DFT results

Crystal & Symmetry & Case & Theory & Remark & Result & experiment \\
\hline
tetragonal CaAuGa6 & No. 123 & at a pressure of 20 GPa & rVV10 & - & V/N 16.7 Å^3/atom & - \\
rock-salt ZnO & No. 225 & uniaxial [111] strain of -1% & PBEsol+D3(BJ) & - & V/N 9.5 Å^3/atom & unstrained ZnO (P63mc): volume = 11.90 Å³/atom (293 K, diffraction) \\
tetragonal MnNiGa2 & No. 123 & cell parameters taken from MnPdGa2 & WC & - & magnetic moment 0.59 Bohr magnetons per atom & - \\
Mg2Y3 & P4/mmm & at 3 GPa & r²SCAN & - & density of states N(E) averaged over approximately E_F ± 0.2 eV 1.204 states/eV per atom & - \\
pyrochlore Y2Ru2O7 & - & under biaxial strain of -1% in the (001) plane & PBEsol & doubtful & E_strain 2.656 meV/atom; mean in-plane stress σ_∥ (positive = tensile) -3.437 GPa & - \\
rhombohedral KPrS2 & No. 166 & under biaxial strain of +1.6% in the (0001) plane & r²SCAN & - & spin polarization ratio near the Fermi energy 100 %; largest on-site spin moment 1.890 Bohr magnetons & - \\
rhombohedral Hf7Rh6 & No. 166 & - & vdW-DF & - & density of states N(E) averaged over approximately E_F ± 0.4 eV 0.813 states/eV per atom & - \\
tetragonal Rb2CaF2I2 & No. 139 & - & PBEsol+D3(BJ) & - & hole effective mass (harmonic mean over directions) 0.926 m_0 & - \\